Computed values

1. orthorhombic MnAlB (space group Cmmm): MACE-MPA-0 (machine-learned potential) (remark: without LO-TO splitting) top optical phonon 838 cm⁻¹
2. Ta2Ag2C (space group R-3m): SevenNet-l3i5 (machine-learned potential) (remark: without LO-TO splitting) top optical phonon 447 cm⁻¹
3. orthorhombic CoNi2 (space group Cmcm): HSE03 volume 11 Å³ per atom
4. monoclinic C4H9NO4Se (space group Pc), under an applied pressure of 4.5 GPa: r2SCAN+D3(BJ)-ATM hole mass (harmonic mean over directions) 1.362 m_e
5. MgTiO3 (space group P4mm): GW (G0W0 from PBE) calculated smallest direct gap 5.065 eV [observed: MgTiO3 (geikielite, R-3): band gap = 3.7 eV]
6. tetragonal WGe2 (space group I4/mmm), biaxial ε∥ = +2.4%, (001) plane: LAK density of states within about 0.2 eV of the Fermi level 0.141 states/eV per atom, energy relative to the unstrained cell 22.00 meV/atom, mean in-plane stress, positive in tension 9.114 GPa
7. rhombohedral Li6WO6 (space group R-3): r2SCAN static permittivity 15
8. Sc3Ga2Al2N7 (space group R3m), +2.4% uniaxial strain along [11-20]: PBEsol hole mass (harmonic mean over directions) 0.538 m_e, energy relative to the unstrained cell 6.382 meV/atom, uniaxial stress, positive in tension 8.457 GPa
9. ZrNiGe4 (space group P4/mmm): MACE-MPA-0 (machine-learned potential) (remark: doubtful: it relaxed to a cell whose proportions differ from the given one's by over 8%) volume 19 Å³ per atom
10. monoclinic Ti2Al2C3 (space group C2/m): MACE-MPA-0 (machine-learned potential) lowest optical phonon at the zone centre (negative if imaginary) 110.9 cm⁻¹
11. monoclinic ordered BeZn0.5Hg2.5S4 (space group C2): HSE06 volume 22 Å³ per atom
12. tetragonal Ag5Mn2Sb (space group I4/mmm), same cell size and shape as Pd5Mn2Sb: HSE06 net moment 0.0 μB per atom
13. hexagonal Al4SiC4 (space group P63mc), under an applied pressure of 3 GPa: r2SCAN mean electron mass 0.33 electron masses
14. hexagonal InP (space group P63/mmc): r2SCAN bulk modulus 83 GPa [observed: InP (zincblende, F-43m): bulk modulus = 71.1 GPa (single crystal, 300 K, from measured elastic constants, ultrasonic wave velocities)]
15. tetragonal BaPbTe2 (space group P4/mmm): vdW-DF-C09 hole mass (harmonic mean over directions) 0.422 m_e, shear modulus (Hill average) 15.66 GPa, Young's modulus (Hill average) 40.87 GPa, elastic constant C11 62.97 GPa, elastic constant C12 39.11 GPa
16. tetragonal FeTi2BiO6 (space group I4mm): WC density of states within about 0.2 eV of the Fermi level 0.581 states/eV per atom, spin polarisation near the Fermi level -20.26 %, largest spin moment on one atom 3.427 μB
17. Ti4Mn3Rh (space group P4/mmm), -1.5% uniaxial strain along [110]: r2SCAN-L calculated band gap 0.0 eV
18. tetragonal SrPd2SnP (space group I4mm): LDA (remark: doubtful: it includes the strain energy of another functional's geometry) energy of formation -0.8 eV per atom
19. cubic Ba2MgSeO6 (space group Fm-3m), biaxial ε∥ = -2.4%, (001) plane: HSE06 calculated band gap 2.7 eV
20. triclinic Sc4AsTeSe3 (space group P-1), ordered, space group P-1, 44% unlike pairs: PET-OMAD-S (machine-learned potential) transverse speed of sound in a polycrystal 2.828 km/s, elastic Debye temperature 329.8 K
21. orthorhombic MnFe8Ni3 (space group Pmmm), under an applied pressure of 2.5 GPa: OFR2 net moment 2.2 μB per atom
22. Lu2SiSe (space group R-3m): r2SCAN density of states within about 0.2 eV of the Fermi level 0.162 states/eV per atom, mean Fermi velocity 5.691 10⁵ m/s, shear modulus (Hill average) 49.69 GPa, Young's modulus (Hill average) 121.1 GPa, elastic constant C11 129.1 GPa, elastic constant C12 38.81 GPa
23. tetragonal NpFe2Si2 (space group I4/mmm), biaxial ε∥ = +4.5%, (001) plane: PBEsol (remark: doubtful) mean in-plane stress, positive in tension 13.17 GPa
24. C6H14N2 (space group P21/c), +2.25% biaxial strain in the (001) plane, other dimensions held: HSE06+D3 calculated smallest direct gap 5.816 eV, hole mass (harmonic mean over directions) 2.292 m_e
25. trigonal Hg5ZnSe5Te (space group P3), biaxial ε∥ = +2%, (0001) plane: OFR2 energy relative to the unstrained cell 5.855 meV/atom, mean in-plane stress, positive in tension 1.591 GPa
26. orthorhombic V2Pd3Au3 (space group Fmmm): WC density of states within about 0.2 eV of the Fermi level 1.203 states/eV per atom, spin polarisation near the Fermi level 93.63 %, largest spin moment on one atom 2.181 μB
27. cubic Cs2InBiI6 (space group Fm-3m), ε_biax = +3% in the (111) plane, all other strains zero: r2SCAN energy relative to the unstrained cell 7.069 meV/atom, mean in-plane stress, positive in tension 0.709 GPa
28. orthorhombic TaRh2 (space group Pnma): r2SCAN calculated band gap 0.0 eV
29. Ag3AsO4 (space group P-43n), at 6 GPa: PBEsol volume 13 Å³ per atom [observed: Ag3AsO4 (P-43n) at ambient pressure: volume = 14.31 Å³/atom (diffraction)]
30. monoclinic SbInO3 (space group Cm): PBEsol (remark: doubtful: it relaxed to a cell whose proportions differ from the given one's by over 8%) hole mass (harmonic mean over directions) 1.887 m_e, shear modulus (Hill average) 24.68 GPa, Young's modulus (Hill average) 67.12 GPa, median energy of the optical transitions 6.427 eV, Poisson's ratio (Hill average) 0.360
31. MgLi2SiS4 (space group I-42m): HSE06 calculated band gap 4.3 eV
32. trigonal CdCu7O8 (space group P3m1): r2SCAN volume 12 Å³ per atom